Computed values

We ran r2SCAN on BiNbO4 (Pnna) and found that its average volume per atom is 14.0 Å^3/atom. In the lab, it shows a volume of 13.83 Å³/atom (diffraction).
We ran r2SCAN+rVV10 on a disordered solid solution of AgGaS<sub>1.8</sub>Te<sub>0.2</sub> (I-42d, tetragonal) and found that its average volume per atom is 22.0 Å^3/atom.
We ran r2SCAN+rVV10 on PdNiSr<sub>2</sub> (R3m, rhombohedral) and found that its average volume per atom is 30.6 Å^3/atom.
When a disordered solid solution of Dy<sub>0.5</sub>Y<sub>1.5</sub>O<sub>3</sub> (Ia-3, cubic) is calculated with r2SCAN, the average volume per atom is 14.9 Å^3/atom.
When a random alloy of Lu0.375Y0.625VO3 (Pnma) is calculated with r2SCAN+U, the average volume per atom is 11.2 Å^3/atom.
When a random alloy of Ta2B0.25Co0.75 (I4/mcm) is calculated with r2SCAN, the average volume per atom is 14.9 Å^3/atom.
When U2SbN2 (I4/mmm) is calculated with r2SCAN, the average volume per atom is 18.8 Å^3/atom. As measured, it has a volume of 18.67 Å³/atom (diffraction).
When Sr3Fe3SbSi2O14 (P321) is calculated with r2SCAN+U, the average volume per atom is 13.5 Å^3/atom.
We ran r2SCAN on a random alloy of V0.75Nb0.25Pt2 (Immm) and found that its average volume per atom is 14.9 Å^3/atom.
When a random alloy of Ni0.625Mg0.375WO4 (P2/c) is calculated with r2SCAN+U, the average volume per atom is 10.8 Å^3/atom.
We ran r2SCAN+rVV10 on a disordered solid solution of Zn<sub>0.067</sub>Ge<sub>0.933</sub>Te (R3m, rhombohedral) and found that its average volume per atom is 27.2 Å^3/atom.
When a random alloy of Gd0.375Bi0.625VO4 (I41/amd) is calculated with r2SCAN, the average volume per atom is 14.1 Å^3/atom.
When a disordered solid solution of Ho<sub>0.246</sub>Y<sub>0.754</sub>N (Fm-3m, cubic) is calculated with r2SCAN, the average volume per atom is 14.6 Å^3/atom.
When FeTa2O6 (P42/mnm) is calculated with r2SCAN+U, the average volume per atom is 11.6 Å^3/atom. In experiments on it, the volume is 11.58 Å³/atom (diffraction).
We ran r2SCAN on a disordered solid solution of Y<sub>0.5</sub>Gd<sub>1.5</sub>BiO<sub>2</sub> (I4/mmm, tetragonal) and found that its average volume per atom is 20.7 Å^3/atom.
We ran r2SCAN on rock-salt HgSe (Fm-3m, cubic) and found that its average volume per atom is 23.6 Å^3/atom. Experiment gives HgSe (F-43m) a volume of 28.15 Å³/atom (diffraction).
We ran r2SCAN+rVV10 on BN (P6<sub>3</sub>/mmc, hexagonal) and found that its average volume per atom is 9.5 Å^3/atom. Measurements on BN (P63/mmc) find a volume of 9.04 Å³/atom (diffraction).
We ran r2SCAN on a disordered solid solution of Sc<sub>0.267</sub>Ru<sub>0.733</sub>Al (Pm-3m, cubic) and found that its average volume per atom is 14.6 Å^3/atom.
When a disordered solid solution of ScAs<sub>0.5</sub>S<sub>0.5</sub> (Fm-3m, cubic) is calculated with r2SCAN, the average volume per atom is 19.1 Å^3/atom.
When FePO4 (Cmcm) is calculated with r2SCAN+U, the average volume per atom is 10.8 Å^3/atom. Experiment gives FePO4 (P3121) a volume of 13.73 Å³/atom (diffraction).
When 2H-MoSe<sub>2</sub> is calculated with r2SCAN+rVV10, the average volume per atom is 20.6 Å^3/atom.
When a disordered solid solution of V<sub>2.5</sub>Mn<sub>2.5</sub>SiB<sub>2</sub> (I4/mcm, tetragonal) is calculated with r2SCAN, the average volume per atom is 10.7 Å^3/atom.
We ran r2SCAN on a disordered solid solution of Ba<sub>2</sub>YRu<sub>0.25</sub>Ir<sub>0.75</sub>O<sub>6</sub> (Fm-3m, cubic) and found that its average volume per atom is 14.6 Å^3/atom.
We ran r2SCAN on rock-salt ScAs (Fm-3m) and found that its average volume per atom is 20.5 Å^3/atom. As measured, it has a volume of 20.39 Å³/atom (diffraction).